Computed values

monoclinic In4AlGa3N7As in Pm
functional: PET-MAD-S 1.6 (machine-learned potential)
ΔE_f: -0.4 eV atom⁻¹

rhombohedral Ga7N2P5 in R3m, +1.5% (0001) biaxial strain
functional: PBEsol
V/N: 18 Å^3/atom

monoclinic Ge2Bi2Te5 in Cm, uniaxially strained by +0.75% along [100]
functional: HSE06@PBE
computed band gap E_g: 0.4 eV

hexagonal AlB5As6 in P-6m2
functional: PBE+D3(BJ)
remark: doubtful
single-crystal elastic constant C44: 9.37 GPa
Poisson's ratio (Hill): 0.240

tetragonal Ni5Au3 in I4/mmm
functional: EAM (force field)
remark: without LO-TO splitting
highest-frequency Γ mode without LO–TO splitting: 225 cm-1

monoclinic SiGeAs2O in P21
functional: SevenNet-l3i5 (machine-learned potential)
remark: doubtful: it relaxed to a cell whose proportions differ from the given one's by over 8%
V/N: 21 Å^3/atom

monoclinic Ti2CN in Cm
functional: PBEsol
ΔE_f: -1.5 eV atom⁻¹

trigonal Co2Ni2PbGe in P3m1
functional: LDA
near-Fermi-level density of states (DOS, window half-width ≈ 0.2 eV): 0.926 states/eV per atom

rhombohedral Li2Si in R-3m, uniaxial strain ∥ [0001]: -3%, transverse dimensions constant
functional: PBEsol
near-Fermi-level density of states (DOS, window half-width ≈ 0.2 eV): 0.192 states/eV per atom
energy relative to the unstrained structure: 4.953 meV atom⁻¹
σ_uniaxial (tensile > 0): -3.350 GPa

Bi2Sb2Se3STe2 in Cm
functional: LDA
electron effective mass: 0.13 m_e

rhombohedral Hf6NbC4N3 in R3m
functional: PET-OMAD-S (machine-learned potential)
remark: without LO-TO splitting
highest-frequency Γ mode without LO–TO splitting: 680 cm-1

rhombohedral GaAlP2 in R3m, R3m ordering, 25% unlike pairs
functional: GFN1-xTB (tight binding)
V/N: 22 Å^3/atom

trigonal HfTaMoC3 in P-3m1, at a pressure of 15 GPa
functional: SCAN
near-Fermi-level density of states (DOS, window half-width ≈ 0.4 eV): 0.319 states/eV per atom

monoclinic Ga10P8SbAs in Pm
functional: PBE+D3
computed smallest direct gap: 0.399 eV

monoclinic Mg3ZnF8 in C2/m
functional: WC
V/N: 11 Å^3/atom

rhombohedral In2AlGaSe6 in R3
functional: PBEsol
V/N: 23 Å^3/atom

hexagonal Ge3Si3N8 in P-6
functional: HSE03
computed smallest direct gap: 4.552 eV

RhCo3Si4 in R3, +1.6% biaxial strain in the (0001) plane
functional: GFN1-xTB (tight binding)
energy relative to the unstrained structure: 4.358 meV atom⁻¹
mean biaxial stress (tension positive): 3.512 GPa

Zr3InN4 in Pm-3m
functional: SevenNet-0 (machine-learned potential)
remark: without LO-TO splitting
highest-frequency Γ mode without LO–TO splitting: 389 cm-1

platinum(IV) selenide (PtSe2), 2D sheet, ΔL/L_0 = +1% along the in-plane direction orthogonal to a shortest lattice vector, other dimensions clamped
functional: LDA (VWN)
remark: doubtful
electron effective mass: 0.28 m_e

beta-Si3N4 in P63/m
functional: HSE06@PBE
computed band gap E_g: 5.7 eV
experimental value: Si3N4 (Fd-3m): band gap = 4.85 eV (powder, soft X-ray emission and absorption)

monoclinic PbCd3S2Se2 in Cm, +2% (100) biaxial strain
functional: PBEsol
cell parameter a: 15.60 angstrom
unit-cell edge length b: 4.337 angstrom
lattice parameter c: 7.604 angstrom
crystal density: 5.505 g/cm^3
mean nearest-neighbour (NN) spacing: 2.616 angstrom
d_min(Se–first shell): 2.643 angstrom

rhombohedral TaNb6C7 in R-3m
functional: PBE
near-Fermi-level density of states (DOS, window half-width ≈ 0.4 eV): 0.371 states/eV per atom

sillimanite (Al2SiO5) in Pnma, +0.8% biaxial strain in the (100) plane
functional: r²SCAN
V/N: 10 Å^3/atom
experimental value: unstrained Al2SiO5 (Pnma): volume = 10.38 Å³/atom (298 K, diffraction)